Simulation summary

In experiments on undoped SnBi12O20 (I23), the band gap is 2.86 eV (powder, 295 K, diffuse reflectance). A Se-on-O substitution (Se_O) (3-fold site) in SnBi12O20 [No. 197] (1 in every 20 substituted) was studied in DSH, where its theoretical largest eigenvalue gap in the neighborhood of the Fermi level equals 3.430 eV and its theoretical gap between the highest occupied and lowest unoccupied levels equals 3.430 eV.
Within DFT-PBEsol, Pt2CoO6 [No. 162] is found to have an elastic modulus C13 of 105.1 GPa, an elastic modulus C33 of 171.7 GPa, an elastic modulus C44 of 79.45 GPa, a largest single-site spin moment (m_max) of 2.339 μB, a ν_VRH of 0.309 and an isotropic aggregate VP of 4.924 km/s.